With PBEsol, we obtain for the (11$\bar{2}$0) facet of Pd$_2$NiAu (No. 166) (8.3 Å film) a DOS near E$_F$ (about ±0.2 eV) of 1.410 states/eV per atom, a spin polarization near the Fermi level of -65.77 % and a highest spin moment of any atom of 0.966 Bohr magnetons.
With LDA (VWN), we obtain for Ta$_2$WB$_6$ (No. 166) a calculated E$_g$ of 0.0 eV.
With PET-OMAD-S (machine-learned potential), we obtain for neutral antisite Cu on the Pd sublattice in Pd$_2$CuIn$_4$ (No. 166) (28-atom cell, from the pure elements) a ΔE$_f$ of 1.0 eV.
Calculations on YScInN$_3$ (No. 10) with HSE12s yield a calculated largest eigenvalue gap in the neighborhood of the Fermi level of 2.281 eV and a calculated electronic gap between occupied and empty levels of 2.281 eV.
Calculations on a 2D sheet of TiSn$_4$S$_9$Se (No. 8) (2 layers) with r²SCAN+D3(BJ) yield an ionisation energy of 6.4 eV.
Calculations on the (11$\bar{2}$0) facet of Sn$_2$Ge$_3$Se$_2$Te$_3$ (No. 160) (4.2 Å film) with HSE06 yield a calculated E$_g$ (direct) of 1.416 eV.
With r2SCAN, we obtain for the (100) facet of AgCd$_2$GaSe$_4$ (No. 121) (6.0 Å film) an ionisation energy of 5.9 eV.
Calculations on the (010) facet of CsPdBr$_3$ (No. 12) (21.4 Å film) with HSE06 yield a γ$_{surf}$ of 0.0 J m⁻².
Calculations on a neutral S monovacancy (next to 1 Cu, 2 Ni and 1 S) in Ni$_3$CuS$_8$ (No. 148) (24-atom cell) with PBEsol yield an average outward displacement of the defect's nearest neighbors of 0.060 Å and a max. displacement of host atoms of 0.136 Å.
With evGW0@r²SCAN, we obtain for digallium pentatelluride (No. 36) a calculated E$_g$ of 1.4 eV. In experiments on Ga2Te5 (I4/m), the smallest direct gap is 1.36 eV (film, optical absorption corrected for scattering).
Calculations on a (110) surface slab of Co$_2$Pt (about 7 Å thick ({100} on the underlying cubic axes)) with PBEsol yield a unit-cell parameter a of 3.720 Å, a b of 10.52 Å, a ⟨d$_{NN}$⟩ of 2.399 Å and a height difference Δz between the highest and lowest atoms of 5.657 Å.
With mBEEF, we obtain for the (11-20) surface of LaScO3 (P-6m2) (11.9 Å film) a CBM depth below vacuum of 4.0 eV.
With r2SCAN, we obtain for BaHg2 (Imma) a unit-cell parameter a of 5.193 Å, a b of 8.143 Å, a unit-cell parameter c of 8.934 Å, a volumetric mass density of 9.468 g/cm3, a ⟨d$_{NN}$⟩ of 3.188 Å and a shortest interatomic distance of 2.997 Å.
With HSE03, we obtain for Pd5NiGeSi2 (Amm2) a calculated E$_g$ of 0.0 eV.
With PBEsol, we obtain for Y incorporated on the Pd sublattice in Pd$_2$In$_3$ (No. 164) (16.7% Y) a DOS near E$_F$ (about ±0.4 eV) of 0.407 states/eV per atom.
Calculations on a (001) surface slab of Ba$_3$Pd$_3$Cu (about 15 Å thick (on the ordered crystal's own axes), with Pt for the outermost Pd) with r2SCAN yield a DOS near E$_F$ (about ±0.2 eV) of 0.303 states/eV per atom.